Calculated properties

Crystal  Symmetry  lab value  Functional  Remark  Volume [Å³/atom]
RuCoNi2  P-6m2  -  PET-OMat-S (machine-learned potential)  -  11.8
cadmium(II) selenide  P4₂/mnm, No. 136  CdSe (P63mc): volume 28.05 Å³/atom (diffraction)  hybrid DFT (HSE06)  -  30.5
HfSc₃Zn₂Al₆  R3m, No. 160  -  PET-OMAD-S (machine-learned potential)  -  17.1
HfTi₂Al₄  I4/mmm, No. 139  -  SOGGA  -  16.6
ordered Sr₀.₅Ca₀.₅InAlTe₂.₅Se₁.₅  P1, No. 1  -  DFT-PBEsol  -  30.7
SrPdSi₃  Fmm2, No. 42  -  PET-MAD-S 1.6 (machine-learned potential)  -  18.6
LaCoAl  C2/m, No. 12  -  SevenNet-0 (machine-learned potential)  -  20.1
ordered In₀.₈Al₀.₂N  Cm, No. 8  -  DFT-PBEsol  -  14.3
ordered MgGe₀.₅Si₀.₅As₂  I-4, No. 82  -  MACE-MPA-0+D3(BJ) (machine-learned potential)  -  23.9
Y₃ScGe₈  C222, No. 21  -  hybrid DFT (HSE06)  -  21.2
beta-RbCrCl₃  -  -  DFT (r2SCAN)  not the ground state  27.1
BaN6  P21/m  -  PET-OMAD-S (machine-learned potential)  -  15.9